When In4Ga3AlSb8 (space group P-4m2) is calculated with DFT-r2SCAN, the calculated energy band gap is 0.21 eV.
We ran DFT-PBEsol on Fe₈Rh₃Mn₂Ni₃ (space group Amm2, No. 38) (remark: doubtful) and found that its magnetic moment is 0.94 Bohr magnetons per atom.
We ran DFT-PBEsol on MnIn₂ (space group P4/mmm, No. 123) (remark: without LO-TO splitting) and found that its maximum zone-center phonon frequency (no LO-TO splitting) is 248 cm⁻¹.
When Cu₂HgSnS₄ (space group I4̄, No. 82) is calculated with HSE12s, the calculated energy band gap is 0.87 eV. As measured, Cu2HgSnS4 (I-42m) has an optical gap of 0.9 eV (at an unstated temperature).
When a two-dimensional crystal of ordered GeSe₀.₅Te₀.₅ (+3% uniaxial strain along the shortest lattice vector, other dimensions fixed) is calculated with MS0 (remark: doubtful), the E_vac − E_CBM is 3.73 eV.
We ran DFT-r2SCAN on TiFeNiGa (space group F-43m) (remark: not the ground state) and found that its single-crystal elastic constant C12 is 128.0 GPa, its single-crystal elastic constant C44 is 112.7 GPa, its maximum local spin moment is 1.360 μB, its Poisson's ratio ν_H in the Hill approximation is 0.280, its speed of sound (longitudinal, polycrystalline) is 6.024 km s⁻¹ and its transverse wave speed c_T in a polycrystalline solid is 3.333 km s⁻¹.
We ran DFT-r2SCAN on Ca₂Rh (space group Fm3̄m, No. 225) and found that its density of states within about 0.2 eV of the Fermi energy is 0.780 states/eV per atom and its mean Fermi velocity ⟨v_F⟩ is 3.997 10⁵ m/s.
When Zr₂AgNi₃In₂ (space group P4̄m2, No. 115) (uniaxially strained by +3% along [001], zero transverse strain) is calculated with PET-OMat-S (machine-learned potential), the strain energy per atom is 6.596 meV/atom and the σ_uniaxial (tensile > 0) is 4.081 GPa.
We ran PBEsol+DMFT on MgZrCo₂ (space group Fm3̄m, No. 225) and found that its maximum long-time d-shell magnetic moment in the paramagnetic phase is 0.134 μB, its largest instantaneous d-shell magnetic moment is 1.391 μB and its quasiparticle mass renormalisation is 1.394.
When TiRhCoGe (space group R3m, No. 160) is calculated with DFT-HSE06, the maximum local spin moment is 1.763 μB.
We ran r²SCAN+D3(BJ) on Ti₅C₄O (space group R3̄m, No. 166) and found that its formation energy from the elements is -1.45 eV/atom.
When LiBi (space group R-3m) is calculated with DFT-r2SCAN, the ρ is 7.476 g/cm^3, the average nearest-neighbor distance is 3.056 Å, the cell length a is 3.460 Å, the length of lattice vector c is 13.88 Å and the shortest interatomic distance involving Bi is 3.056 Å. Experimentally, LiBi (tetragonal, P4/mmm) has a density of 7.43 g/cm³ (X-ray).
When HfPtS3Te (space group P3m1) is calculated with BEEF-vdW, the formation energy from the elements is -0.95 eV/atom.
When AlAsSSe₃ (space group P1, No. 1) (+0.8% strain applied along the [010] axis) is calculated with HISS, the calculated energy band gap is 2.43 eV.
We ran DFT-HSE06 on YLuAu₆ (space group Pmm2, No. 25) and found that its density of states within about 0.2 eV of the Fermi energy is 0.295 states/eV per atom.
When PdAu₄Ag₃ (space group I4/mmm, No. 139) ((001) in-plane biaxial strain of -1.2%) is calculated with DFT-HSE06, the calculated energy band gap is 0.00 eV.